We ran r2SCAN+U on Sn₂CoBa₃O₉ in P-3m1 and found that its ⟨V_Bader⟩(Ba) is 21.1 Å³, its ⟨V_Bader⟩(Co) is 7.2 Å³, its ⟨V_Bader⟩(Sn) is 9.6 Å³ and its ⟨V_Bader⟩(O) is 12.7 Å³.
We ran r2SCAN on Y2IrAu in Fm-3m and found that its spectral reflectance R(λ) at 450 nm is 38 %, its spectral reflectance R(λ) at 550 nm is 40 %, its spectral reflectance R(λ) at 633 nm is 44 % and its spectral reflectance R(λ) at 650 nm is 44 %.
We ran r2SCAN+rVV10 on ScLiCs₂Cl₆ in Fm-3m and found that its energy above the hull (EAH) is 0.0 meV per atom, its atomization energy per atom is 3.99 eV atom⁻¹ and its crystallographic density D_x is 3.34 g/cm^3.
When CuPd₈ in I4/mmm is calculated with r2SCAN, the calculated electronic band gap is 0.00 eV.
We ran r2SCAN+U on Np₃TlCs₄O₁₂ in I4/mmm and found that its formation enthalpy is -2.49 eV atom⁻¹.
When Ni3Sn-type Pt₃U is calculated with r2SCAN, the formation enthalpy is -0.88 eV atom⁻¹.
When AgScTe2 in P-4m2 is calculated with r2SCAN+rVV10 shifted to the HSE06 gap, the refractive index perpendicular to the c axis at 589 nm is 3.20 and the c-axis refractive index at 589 nm is 2.91.
We ran r2SCAN on Ru₃HfSc₂ in P4/mmm and found that its average QTAIM charge of Sc is 1.49 e, its average QTAIM charge of Hf is 1.53 e and its average QTAIM charge of Ru is -1.51 e.
In the lab, Re2C (P63/mmc) shows a bulk modulus of 375 GPa (single crystal, single-crystal XRD under compression). We ran r2SCAN on Re2C in P63/mmc and found that its compression modulus is 425 GPa.
We ran r2SCAN on Ba₄O₃F in Pm-3m and found that its atomic volume is 21.1 Å^3/atom.
When ThCaCs₂Te₄ in P2/m is calculated with r2SCAN+rVV10, the ⟨V_Bader⟩(Cs) is 40.7 Å³, the ⟨V_Bader⟩(Ca) is 15.2 Å³, the ⟨V_Bader⟩(Th) is 24.4 Å³ and the ⟨V_Bader⟩(Te) is 51.8 Å³.
We ran r2SCAN+rVV10 on C₁₀H₈ClMnN₃O₂ in P-1 and found that its stiffness coefficient c45 is -1.7 GPa, its stiffness coefficient c46 is 1.0 GPa and its stiffness coefficient c56 is -2.0 GPa.
We ran HSE06 on FeBa₂Ge₂O₇ in P-42₁m and found that its calculated E_g (direct) is 2.49 eV.
When C₁₆H₁₆N₄O₄ in P-1 is calculated with r2SCAN+rVV10, the energy above the hull (EAH) is 134 meV per atom, the atomization energy per atom is 5.09 eV atom⁻¹ and the crystallographic density D_x is 1.62 g/cm^3.
We ran r2SCAN on CaSrSi₂ in Amm2 and found that its ω_p is 2.47 eV, its rms Fermi velocity ⟨v_F²⟩^(1/2) is 4.41 ×10⁵ m/s, its λ × ρ_0 is 37.7 ×10⁻¹⁶ Ω m², its smallest principal plasma frequency is 1.72 eV, its max. plasma freq. is 3.04 eV and its figure of merit ρλ along the optimal transport axis is 27.1 ×10⁻¹⁶ Ω m².
When SnSr₄Te₅ in I4/mmm is calculated with r2SCAN+rVV10, the average QTAIM charge of Sr is 1.48 e, the average QTAIM charge of Sn is 0.74 e and the average QTAIM charge of Te is -1.33 e.
When Sn₄PtIr₃La₂ in P-4m2 is calculated with r2SCAN, the occupation n_5d per La atom is 2.0, the occupied La 5d band centre relative to E_F is -2.47 eV, the occupation n_4f per La atom is 0.2, the occupied La 4f band centre relative to E_F is -1.74 eV, the occupation n_5d per Ir atom is 8.2 and the occupied Ir 5d band centre relative to E_F is -2.53 eV.
We ran r2SCAN on Ti₂Pu₂O₇ in C2/m and found that its energy above the hull (EAH) is 94 meV per atom, its atomization energy per atom is 6.64 eV atom⁻¹, its crystallographic density D_x is 6.64 g/cm^3 and its energy of formation including the spin-orbit interaction is -3.377 eV atom⁻¹.
When MnKRbS₃ in P-1 is calculated with r2SCAN+rVV10, the formation enthalpy is -1.10 eV atom⁻¹.
We ran r2SCAN on V₂CaCs₂O₇ in P2₁/c and found that its occupation n_5p per Cs atom is 5.9, its occupied Cs 5p band centre relative to the VBM is -6.21 eV, its occupation n_3d per V atom is 3.0, its occupied V 3d band centre relative to the VBM is -2.69 eV, its occupation n_2p per O atom is 4.9 and its occupied O 2p band centre relative to the VBM is -1.62 eV.
When SnRh₂Ge in Pmmn is calculated with r2SCAN, the spectral reflectance R(λ) at 450 nm is 48 %, the spectral reflectance R(λ) at 550 nm is 53 %, the spectral reflectance R(λ) at 633 nm is 56 % and the spectral reflectance R(λ) at 650 nm is 56 %.
We ran r2SCAN on Ba2Ir2Ga2B in C2/m and found that its density of states at the Fermi level with spin-orbit coupling is 0.56 per eV per atom.
We ran r2SCAN on Al₃CrSc₂ in P6₃/mmc and found that its average QTAIM charge of Sc is 1.40 e, its average QTAIM charge of Cr is -0.80 e and its average QTAIM charge of Al is -0.67 e.
We ran r2SCAN on RhPd2Pt in P4/mmm and found that its ε_2^inter(3 eV) is 12 and its ε_2^inter(5 eV) is 4.1.